Computed values

| crystal | symmetry | system | theory | volume [Å³/atom] | experiment |
|---|---|---|---|---|---|
| CdZn5S5Se | P3m1 | - | MACE-MPA-0 (machine-learned potential) | 21.8 | - |
| RuNiAl3 | I4mm | - | PET-OMat-S (machine-learned potential) | 13.3 | - |
| LaAgZn | P-6m2 | uniaxial strain ε = +2% along [11-20] | PBE | 24.0 | - |
| Ba2BiTaO6 | R-3 | - | r²SCAN+rVV10 | 15.6 | - |
| HfZr2N3 | Immm | -1% biaxial strain in the (100) plane | r2SCAN | 11.7 | - |
| Hg2Mg3S4Se | R3m | -2% biaxial strain in the (0001) plane | PW91 | 24.9 | - |
| TaVO5 | Pnma | biaxial ε_∥ = -2.4%, (001) plane | r2SCAN | 16.2 | unstrained TaVO5 (Pnma): volume 16.19 Å³/atom (diffraction) |
| Zn3In2S6 | P3m1 | - | LDA | 20.5 | volume 22.29 Å³/atom (diffraction) |
| Ga5AlSb6 | Cm | - | r2SCAN | 29.0 | - |
| Ti3Ta3Al2C4 | P-3m1 | - | MACE-MPA-0 (machine-learned potential) | 12.9 | - |
| paraelectric LiNbO3 | - | - | PET-OMAD-S (machine-learned potential) | 10.6 | volume 10.29 Å³/atom (diffraction) |
| Ni3Sn2Sb2 | Cm | biaxial ε_∥ = -2%, (001) plane | SevenNet-0 (machine-learned potential) | 18.4 | - |
| La2YTaO7 | Cmmm | - | PET-MAD-S 1.6 (machine-learned potential) | 14.7 | - |
| PbSnI4 | R-3m | - | rev-vdW-DF2 | 41.7 | - |
| MgGa2SiO6 | P-6m2 | external pressure of 3 GPa | PBE | 10.2 | - |
| ordered Sr0.5Ca0.5HfO3 | P4/mmm | external pressure of 6 GPa | LDA | 12.9 | - |
| InB7N8 | Cmm2 | external pressure of 4 GPa | LDA | 8.8 | - |
| Mg4PCl5 | P-62m | - | r2SCAN | 24.2 | - |
| Ba3Ti2SnO9 | Cmmm | - | WC | 13.1 | - |
| LuMo2FeO8 | P1 | - | PBE+U | 12.2 | - |
| SnGe4Si7 | Cm | - | LDA | 21.2 | - |
| Zr5Al2C3 | R-3m | - | PET-OMAD-S (machine-learned potential) | 16.1 | - |
| Al3Cu | Pm-3m | - | EAM (force field) | 15.6 | - |
| EuH2 | P42/mnm | - | PBEsol | 16.1 | EuH2 (Pnma): volume 14.20 Å³/atom (diffraction) |
| CoNi3GeSi3 | Pm | biaxial ε_∥ = +1%, (010) plane | PBEsol | 12.1 | - |
| La2MoN2O2 | P-6m2 | external pressure of 6 GPa | PBEsol | 14.3 | - |
| Cr3Ge | Pm-3m | - | PBEsol | 11.8 | - |
| InGaBi2 | P4/mmm | +3% biaxial strain in the (001) plane | LDA | 27.0 | - |
| Na3Mn2SbO6 | C2/m | - | PBE+U | 12.2 | volume 11.72 Å³/atom (298 K, diffraction) |
| Sc2Nb2CN3 | R-3m | -3% biaxial strain in the (0001) plane | PET-MAD-S 1.6 (machine-learned potential) | 10.9 | - |
| BiOCl | Pnma | - | PBE+D3(BJ) | 19.4 | BiOCl (P4/nmm): volume 18.49 Å³/atom (293 K, diffraction) |
| HfZr2TiN4 | Pmm2 | -1.5% biaxial strain in the (001) plane | PBEsol | 10.9 | - |